Mn<sub>8</sub>P<sub>2</sub>Sb<sub>5</sub>As (#8) | mBEEF (remark: doubtful: it includes the strain energy of another functional's geometry) | E<sub>form</sub>: -0.05 eV/atom
In<sub>3</sub>Ga<sub>2</sub>P<sub>4</sub>As (#119), at 6 GPa | HSE06 | ΔV/V: -7.131 %
C<sub>5</sub>H<sub>4</sub>F<sub>2</sub>OS<sub>2</sub> (#15) | RS-DDH | theoretical E<sub>g</sub>^dir: 6.345 eV
Rh<sub>2</sub>NiCuAl<sub>4</sub> (#38) | HSE06 | average volume per atom: 12.8 Å³/atom
TaSn2 (P6222) | PBEsol | average volume per atom: 20.2 Å³/atom [experiment: TaSn2 (Fddd): volume 22.04 Å³/atom (diffraction)]
SrGe<sub>2</sub>I<sub>6</sub> (#12) | GW (G0W0 from r²SCAN) | theoretical E<sub>g</sub>^dir: 3.528 eV
La3Co2N6 (I4/mmm) | PBEsol+DMFT | largest long-lived d-shell local moment in the paramagnetic state: 0.398 μB | largest instantaneous d-shell magnetic moment: 1.540 μB | mass enhancement factor: 1.320
Sc<sub>4</sub>PdPt<sub>2</sub>Ga (#166) | PBEsol | average volume per atom: 17.6 Å³/atom
Na<sub>2</sub>CoF<sub>2</sub>Cl<sub>2</sub> (#12), spins up-up-down-down | PBEsol | net magnetic moment μ: 0.00 μ_B/atom
Ag<sub>4</sub>Au<sub>5</sub>Zn (#10) | MGGAC | density of states N(E) averaged over approximately E<sub>F</sub> ± 0.2 eV: 0.264 states/eV per atom
Ruddlesden-Popper Sr2HfO4 (I4/mmm) | RPA@r²SCAN | E<sub>form</sub>: -3.46 eV/atom
V<sub>3</sub>B<sub>2</sub> (#127), +0.8% biaxial strain in the (001) plane | r2SCAN | density of states N(E) averaged over approximately E<sub>F</sub> ± 0.2 eV: 0.366 states/eV per atom | E<sub>strained</sub> − E<sub>unstrained</sub>: 2.336 meV/atom | direction-averaged in-plane stress σ<sub>ip</sub> (positive for tension): 4.648 GPa
rock-salt InP | PBEsol | density of states N(E) averaged over approximately E<sub>F</sub> ± 0.2 eV: 0.531 states/eV per atom | average Fermi velocity: 7.463 10⁵ m/s
Rh<sub>7</sub>Ag (#225) | PET-OMat-S (machine-learned potential) (remark: without LO-TO splitting) | highest-frequency Γ mode without LO–TO splitting: 243 cm-1
VZr2S3Se3 (R3) | r²SCAN+D3(BJ) | density of states N(E) averaged over approximately E<sub>F</sub> ± 0.2 eV: 0.515 states/eV per atom | spin polarisation near the Fermi level: 88.69 % | maximum site-projected spin moment: 1.374 μB
ordered SnSe<sub>0.5</sub>Te<sub>0.5</sub>, 2D sheet, +2% biaxial strain in its plane | HSE12s | theoretical E<sub>g</sub>^dir: 1.383 eV | orientationally averaged effective hole mass (harmonic average): 0.289 m₀